Computed values

crystal	space group	system	experiment	functional	theoretical smallest direct gap [eV]
BST 50/50	P4/mmm, tetragonal	under biaxial strain of -2% in the (110) plane	BaSrTi2O6 (alloy, Pm-3m): smallest direct gap = 3.96 eV (film, optical transmittance)	DFT-PBE	1.918